Calculated properties

AlIn2Se2S2 (#12) / DFT (r2SCAN) / lattice parameter a 12.27 Å / b lattice parameter 3.747 Å / c-axis lattice parameter 6.845 Å / mass density 5.130 g cm⁻³ / average nearest-neighbor distance 2.595 Å / conventional unit cell angle β 100.1 °
ZrSn2SSe5 (#156) / r2SCAN+rVV10 / lattice parameter a 3.793 Å / c-axis lattice parameter 18.53 Å / mass density 5.435 g cm⁻³ / average nearest-neighbor distance 2.676 Å
In4Se3S (#160), uniaxial strain ∥ [11-20]: -0.5% / r2SCAN+D3(BJ) / lattice parameter a 3.984 Å / c-axis lattice parameter 50.20 Å / mass density 5.273 g cm⁻³ / average nearest-neighbor distance 2.611 Å / minimum distance from Se to its nearest neighbors 2.631 Å / distance from Se to its farthest first-shell neighbor 2.635 Å
LaAuSe2 (C2/m) / DFT (r2SCAN) / lattice parameter a 7.700 Å / b lattice parameter 4.845 Å / c-axis lattice parameter 6.955 Å / mass density 6.704 g cm⁻³ / average nearest-neighbor distance 2.571 Å / conventional unit cell angle β 109.5 °
AgBS2 (#15) / DFT (r2SCAN) / lattice parameter a 7.570 Å / b lattice parameter 9.081 Å / c-axis lattice parameter 5.206 Å / mass density 3.835 g cm⁻³ / average nearest-neighbor distance 2.048 Å / conventional unit cell angle β 117.8 °
AgCuGa2Te3S (Cm) / DFT (r2SCAN) / lattice parameter a 8.451 Å / b lattice parameter 8.274 Å / c-axis lattice parameter 7.327 Å / mass density 5.697 g cm⁻³ / average nearest-neighbor distance 2.439 Å / conventional unit cell angle β 124.3 °
Sr6SiGeO2 (Imm2), at 0.5 GPa / DFT (r2SCAN) / lattice parameter a 7.089 Å / b lattice parameter 10.05 Å / c-axis lattice parameter 7.131 Å / mass density 4.304 g cm⁻³ / average nearest-neighbor distance 2.663 Å / minimum distance from Ge to its nearest neighbors 3.162 Å
titanium dioxide-II (#60) / DFT (r2SCAN) / lattice parameter a 4.546 Å / b lattice parameter 5.513 Å / c-axis lattice parameter 4.894 Å / mass density 4.325 g cm⁻³ / average nearest-neighbor distance 1.869 Å / minimum distance from Ti to its nearest neighbors 1.869 Å; vs expt.: a = 4.531, b = 5.501, c = 4.906 Å (powder, on the paper's own axes), density 4.35 g/cm³ (α-PbO2 type, theoretical density from unit cell)
TiNbVW (#216), at 3 gigapascals / DFT (r2SCAN) / lattice parameter a 6.303 Å / mass density 9.963 g cm⁻³ / average nearest-neighbor distance 2.729 Å / minimum distance from W to its nearest neighbors 2.729 Å / distance from W to its farthest first-shell neighbor 2.729 Å / dilatation ΔV/V -1.519 %
Li2TlAsI6 (#148) / DFT (r2SCAN) / lattice parameter a 7.365 Å / c-axis lattice parameter 24.30 Å / mass density 4.603 g cm⁻³ / average nearest-neighbor distance 2.960 Å
SnPtS2Se2 (#12), uniaxial strain ∥ [001]: -1.6% / r2SCAN+D3(BJ) / lattice parameter a 13.40 Å / b lattice parameter 3.682 Å / c-axis lattice parameter 6.244 Å / mass density 6.420 g cm⁻³ / average nearest-neighbor distance 2.470 Å / minimum distance from S to its nearest neighbors 2.412 Å
CsZnI3 (Cmc21) / DFT (r2SCAN) / lattice parameter a 8.471 Å / b lattice parameter 15.16 Å / c-axis lattice parameter 7.009 Å / mass density 4.273 g cm⁻³ / average nearest-neighbor distance 2.879 Å / minimum distance from Zn to its nearest neighbors 2.583 Å
Cu2SnSiP4 (#82) / DFT (r2SCAN) / lattice parameter a 5.380 Å / c-axis lattice parameter 10.67 Å / mass density 4.276 g cm⁻³ / average nearest-neighbor distance 2.293 Å
SiGe7 (#115), uniaxial strain ∥ [110]: -3% / hybrid DFT (HSE06) / lattice parameter a 3.957 Å / c-axis lattice parameter 11.37 Å / mass density 5.008 g cm⁻³ / average nearest-neighbor distance 2.431 Å / minimum distance from Ge to its nearest neighbors 2.409 Å / distance from Ge to its farthest first-shell neighbor 2.447 Å
NbRh2Zn (#71) / DFT (PBEsol) / lattice parameter a 4.332 Å / b lattice parameter 4.332 Å / c-axis lattice parameter 6.144 Å / mass density 10.49 g cm⁻³ / average nearest-neighbor distance 2.655 Å / mean bond length at the Nb site for 8-fold coordination 2.655 Å
CaIrSn (#129), ε_biax = +1.5% in the (001) plane / DFT (r2SCAN) / lattice parameter a 4.491 Å / c-axis lattice parameter 7.018 Å / mass density 8.237 g cm⁻³ / average nearest-neighbor distance 2.833 Å / minimum distance from Ir to its nearest neighbors 2.702 Å / distance from Ir to its farthest first-shell neighbor 2.702 Å